Simulation summary

At the PET-MAD-S 1.6 (machine-learned potential) level, perovskite KMgF3 [Pm-3m] shows a longitudinal sound velocity vl (polycrystalline) of 6.917 km s⁻¹, a S-wave velocity of the polycrystalline material of 4.095 km s⁻¹ and a θD from the mean sound velocity of 580.8 K. Experiment gives it a longitudinal speed of sound of 6.683 km/s (cubic perovskite, 298 K, Hill average of single-crystal elastic constants, ultrasonic pulse), a transverse speed of sound of 3.934 km/s (cubic perovskite, 293 K, Hill average of single-crystal elastic constants, ultrasonic pulse) and a Debye temperature of 570 K (120 K, from elastic constants, VRH average of Reshchikova's). According to PET-OMAD-S (machine-learned potential), Be3 Cd1 S1 Se3 [R3m, No. 160] has a formation enthalpy of -0.72 eV atom⁻¹. At the SevenNet-l3i5 (machine-learned potential) level, Al1 In1 Mg1 O4 [R3m, No. 160] (+0.5% uniaxial strain along [0001]) shows an elastic strain energy of 0.160 meV/atom and a σ (uniaxial, tension positive) of 0.903 GPa. At the GGA-PBE level, Fe2 In9 Rb1 [Cmmm, No. 65] shows an a-axis lattice constant of 9.007 Å, a lattice constant b of 15.74 Å and a unit-cell parameter c of 4.253 Å. According to SevenNet-0 (machine-learned potential), S8 Si1 Ti3 [C2/m, No. 12] has a bulk elastic modulus of 56 GPa. At the GGA-PBEsol level, tetragonal Ruddlesden-Popper Sr3Hf2O7 [I4/mmm, No. 139] (at 6 GPa) shows a hole effective mass (harmonic mean over directions) of 1.325 m_0. At the GGA-PBE level, Co2 Hf1 Si2 [I4/mmm, No. 139] (at 8 GPa) shows a near-Fermi-level density of states (DOS, window half-width ≈ 0.2 eV) of 0.482 states/eV per atom. According to GGA-PBE, InGaAs2 [P3m1] (on the lattice of InGaP2) has a lowest q = 0 optical phonon frequency ν_opt (minus sign if imaginary) of 25.34 cm^-1. At the PET-MAD-S 1.6 (machine-learned potential) level, O8 Ru3 W1 [Pmmm, No. 47] shows a lowest q = 0 optical phonon frequency ν_opt (minus sign if imaginary) of -42.45 cm^-1. According to PET-OMat-S (machine-learned potential), Mo1 Ta1 W6 [R-3m, No. 166] has a G_VRH of 123.7 GPa, an isotropic Young's modulus in the Voigt–Reuss–Hill (VRH) scheme of 323.0 GPa, an elastic constant C11 of 436.2 GPa, an elastic constant C12 of 191.7 GPa, an elastic constant C13 of 202.1 GPa and an elastic constant C33 of 428.3 GPa. According to GGA-PBEsol, Ge1 O6 Pb1 W1 [P2, No. 3] has an a-axis lattice constant of 5.851 Å, a lattice constant b of 5.528 Å, a unit-cell parameter c of 5.946 Å, a density ρ of 4.989 g cm⁻³, an average distance from each atom to its closest neighbor of 1.796 Å and an interaxial angle β in the conventional cell of 104.4 deg. According to GGA-PBE, Pt3NiGe2Si2 [Pm] has a near-Fermi-level density of states (DOS, window half-width ≈ 0.2 eV) of 0.290 states/eV per atom. According to GGA-PBE, Sc1 Si1 Zn1 [P-6m2, No. 187] has a formation enthalpy of -0.51 eV atom⁻¹. At the GGA-PBEsol level, Mo5 W1 [P4/mmm, No. 123] shows an atomic volume of 15.4 Å³/atom. At the GGA-PBE level, Au1 Bi1 Ni1 Sn1 [P3m1, No. 156] (remark: without LO-TO splitting) shows a highest Γ-point phonon frequency of 182 cm^-1. At the CHGNet 0.3.0 (machine-learned potential) level, Fe1 Ir1 Ni2 [Pmm2, No. 25] shows an atomic volume of 11.8 Å³/atom.